Computed values

A two-dimensional (2D) nanosheet of monoclinic Nb2PtS6 (C2/m) (1 layer) was studied in r2SCAN+D3(BJ), where its E_form equals -0.96 eV per atom.
Within TM, rhombohedral BiIn5Au6 (R32) (remark: doubtful: it includes the strain energy of another functional's geometry) is found to have an E_form of -0.13 eV per atom.
tetragonal K4Cs4Te3Se (I4mm) was studied in HSE06, where its E_form equals -1.15 eV per atom.
CsAcTe2 (R-3m) was studied in r2SCAN+D4+SOC (remark: doubtful: it includes the strain energy of another functional's geometry), where its E_form equals -1.77 eV per atom.
A sheet of TaMoS4 (Pmma) (1 layer) was studied in vdW-DF3-opt2 (remark: doubtful: it includes the strain energy of another functional's geometry), where its E_form equals -1.05 eV per atom.
Within WC, tetragonal ZnHgMg2S4 (I-42m) is found to have an E_form of -0.97 eV per atom.
Within PBEsol, orthorhombic AlLa2Si (Pmc2_1) is found to have an E_form of -0.58 eV per atom.
Within PET-OMat-S (machine-learned potential), a sheet of PtSe2Br2 (C2/m) (1 layer) (remark: doubtful: it includes the strain energy of another functional's geometry) is found to have an E_form of -0.39 eV per atom.
tetragonal MnAgCuSiS4 (I-4) was studied in r2SCAN, where its E_form equals -0.69 eV per atom.
Within LDA, tetragonal ZnCaSr3Ba (I4/mmm) is found to have an E_form of -0.02 eV per atom.
Within optB86b-vdW, orthorhombic MoCl3Br (Immm) (remark: doubtful: it includes the strain energy of another functional's geometry) is found to have an E_form of -1.04 eV per atom.
A sheet of GeSSe (Pmm2) (1 layer) was studied in MS1 (remark: doubtful: it includes the strain energy of another functional's geometry), where its E_form equals -0.25 eV per atom.
Within optB86b-vdW, orthorhombic Co5SrP2 (Immm) (remark: doubtful: it includes the strain energy of another functional's geometry) is found to have an E_form of -0.44 eV per atom.
Within HSE06, hexagonal Sn3Mg6Sr2 (P-62m) (remark: doubtful: it includes the strain energy of another functional's geometry) is found to have an E_form of -0.36 eV per atom.
cubic Rh3IrTa12 (Fm-3) was studied in r2SCAN, where its E_form equals -0.40 eV per atom.
Within PBEsol, rhombohedral HfCdO3 (R-3) is found to have an E_form of -2.61 eV per atom.
NbW4CN4 (P3m1) was studied in LDA (remark: doubtful: it includes the strain energy of another functional's geometry), where its E_form equals -0.64 eV per atom.
Experimentally, ZnAs2 (P21/c) has a formation enthalpy of -10 kcal/mol, or -0.145 eV/atom (298 K). monoclinic ZnAs2 was studied in optB88-vdW (remark: doubtful: it includes the strain energy of another functional's geometry), where its E_form equals -0.11 eV per atom.
Within SevenNet-l3i5 (machine-learned potential), monoclinic CrTi3HfN4 (Cm) is found to have an E_form of -1.39 eV per atom.
monoclinic Sb2Se5 (C2/m) was studied in rev-vdW-DF2, where its E_form equals -0.08 eV per atom.
Within r2SCAN, MgCu2SiS2Se2 (Fmm2) is found to have an E_form of -0.74 eV per atom.
Within LAK, orthorhombic TaSrNO2 (Pmc2_1) (remark: doubtful: it includes the strain energy of another functional's geometry) is found to have an E_form of -2.74 eV per atom.
tetragonal SnHoMg (I4/mmm) was studied in PBEsol, where its E_form equals -0.58 eV per atom.
Sc2RuIn (P4/mmm) was studied in PET-OMat-S (machine-learned potential), where its E_form equals -0.58 eV per atom.
Within LDA, CsSnSe3 (P-1) (remark: doubtful: it includes the strain energy of another functional's geometry) is found to have an E_form of -0.65 eV per atom.
tetragonal ZnRu2Cr (P4/mmm) was studied in r2SCAN, where its E_form equals 0.05 eV per atom.
rhombohedral AlIn6As6Sb (R3m) was studied in PBEsol, where its E_form equals -0.18 eV per atom.
Within HSE06+D3(BJ), a sheet of BaBi2F12 (P-1) (1 layer) (remark: doubtful: it includes the strain energy of another functional's geometry) is found to have an E_form of -2.33 eV per atom.
Within r2SCAN+SOC, PtAg3 (R-3m) (remark: doubtful: it includes the strain energy of another functional's geometry) is found to have an E_form of -0.03 eV per atom.
When In3Ni2 (P-3m1) is measured, the formation enthalpy is -103.6 kJ/mol, or -0.2147 eV/atom (298.15 K, experimental value quoted from Schmid). trigonal In3Ni2 (P-3m1) was studied in AM05 (remark: doubtful: it includes the strain energy of another functional's geometry), where its E_form equals -0.15 eV per atom.
Within rev-vdW-DF2, orthorhombic InAg2 (Pnma) (remark: doubtful: it includes the strain energy of another functional's geometry) is found to have an E_form of -0.02 eV per atom.
Tl2InTiCl6 (R-3) was studied in PBEsol, where its E_form equals -1.22 eV per atom.